Sr2TaReO6 (space group Fm-3m); GGA-PBEsol; theoretical density: 8.42 g/cc; density of states at the Fermi energy: 0.38 per eV per atom
K2Si2O5 (space group Cc); HSE; calculated energy band gap: 6.17 eV
ZnTe (space group F-43m); r²SCAN; conduction-band effective mass: 0.12 m_0 [expt.: electron mass = 0.13 m_e]
PbUO4 (space group R-3m); r2SCAN+rVV10; theoretical density: 10.12 g/cc; formation energy with respect to competing phases: -59 meV atom⁻¹; cohesive energy per atom: 6.11 eV atom⁻¹